Simulation summary

1. tetragonal indium zirconium nitride InZrN2 (space group P4/mmm), lattice fixed to that of YZrN2: GGA-PBEsol calculated band-gap energy 0.00 eV
2. cubic cesium calcium lead bromide Cs2CaPbBr6 (space group Fm-3m): rSCAN calculated band-gap energy 4.16 eV
3. rhombohedral magnesium hafnium carbide MgHf2C (space group R3m), lattice fixed to that of MgTi2C: HISS calculated band-gap energy 0.00 eV
4. tetragonal zinc cadmium mercury sulfide ZnCd2HgS4 (space group I-42m): MN15 calculated band-gap energy 3.10 eV
5. orthorhombic hafnium selenide HfSe3 (space group Cmcm): HSE03 calculated band-gap energy 0.72 eV [measured: HfSe3 (P21/m): band gap = 1.02 eV]
6. monoclinic Ge4SeTe3 (space group Pm): evGW0@r2SCAN calculated band-gap energy 0.40 eV
7. cubic tantalum boride TaB (space group Fm-3m), lattice fixed to that of TaC: MS1 calculated band-gap energy 0.00 eV [measured: unstrained TaB (Cmcm): band gap = 0 eV (a metal, no gap)]
8. monoclinic In3AlGaP2As3 (space group Pm): HSE calculated band-gap energy 1.04 eV
9. monoclinic C2H6Mg (space group P21/c): r2SCAN+D3(BJ) calculated band-gap energy 4.11 eV
10. orthorhombic Ge2TiSiO8 (space group Pmmm): DD-r2SCANH calculated band-gap energy 3.61 eV
11. monoclinic CuZrPO5 (space group C2/c): PBEsol+U calculated band-gap energy 2.49 eV
12. tetragonal Nb12MoW3 intermetallic (space group I4/mmm): N12 calculated band-gap energy 0.00 eV
13. rhombohedral LaCoO3, (0001)-plane biaxial strain: +0.5%: LDA calculated band-gap energy 0.00 eV [measured: unstrained LaCoO3 (R-3c): band gap = 0.3 eV (at an unstated temperature, by optical conductivity)]
14. hexagonal BTe3O3F15 (space group P63/m), (0001) in-plane biaxial strain of +3%, no out-of-plane cell relaxation: HSE06+D3 calculated band-gap energy 6.47 eV
15. tetragonal Y3Ru2Al intermetallic (space group P4/mmm), lattice fixed to that of Y3Ru2In: LDA calculated band-gap energy 0.00 eV
16. PbTe (space group P63/mmc), +2% uniaxial strain along [0001]: HSE calculated band-gap energy 0.46 eV [measured: unstrained PbTe (rock salt, Fm-3m): band gap = 0.31 eV (300 K)]
17. monoclinic Cd4GeSiO8 (space group P2/m): GLLB-SC calculated band-gap energy 2.43 eV
18. hexagonal Au2InBi2 intermetallic (space group P63/mmc): rSCAN calculated band-gap energy 0.00 eV
19. tetragonal CaTiO3, +1.5% axial strain in the [110] direction: evGW0@r2SCAN calculated band-gap energy 4.34 eV [measured: unstrained CaTiO3 (Pnma): band gap = 3.5 eV (powder)]
20. tetragonal Ti5Mo4Ir intermetallic (space group P4/mmm): HISS calculated band-gap energy 0.00 eV
21. triclinic ScAl5As5Se (space group P1): HSE calculated band-gap energy 0.00 eV
22. monoclinic H3PO4 (space group Cm): HSE06+D3 (remark: doubtful: it relaxed to a cell whose proportions differ from the given one's by over 8%) calculated band-gap energy 7.82 eV
23. 51R-SiC (space group R3m), +1.2% uniaxial strain along [0001]: LDA calculated band-gap energy 1.90 eV [measured: unstrained SiC (6H, P63mc): band gap = 3.0 eV (300 K, indirect)]
24. Pd3Fe7 (space group C2/m), spins ferromagnetic: GGA-PBEsol calculated band-gap energy 0.00 eV
25. triclinic Mn6PdPt3Ni4 intermetallic (space group P1): HSE (remark: not the ground state) calculated band-gap energy 0.00 eV
26. monoclinic AsSe (space group P21/c), pressure: 6 GPa: ωB97X calculated band-gap energy 5.43 eV [measured: AsSe (amorphous) at ambient pressure: optical gap = 2.0 eV (approximate)]
27. tetragonal CoRu3Cu4 intermetallic (space group P4mm): HSE calculated band-gap energy 0.00 eV
28. rhombohedral BaMgSeSO8 (space group R3): DD-RSH-CAM calculated band-gap energy 9.22 eV
29. tetragonal cesium sodium zinc phosphide CsNaZn2P2 (space group P4mm): HSE calculated band-gap energy 1.18 eV
30. monoclinic Al8N2AsP3Sb2 (space group C2): GW (G0W0@HSE06) calculated band-gap energy 1.73 eV
31. orthorhombic copper indium tin antimonide Cu4InSn2Sb (space group Pmm2): r2SCAN+rVV10 calculated band-gap energy 0.00 eV
32. tetragonal Re3Pt12Cu intermetallic (space group P4/mmm), under +4.5% shear between [001] and [100]: GGA-PBEsol calculated band-gap energy 0.00 eV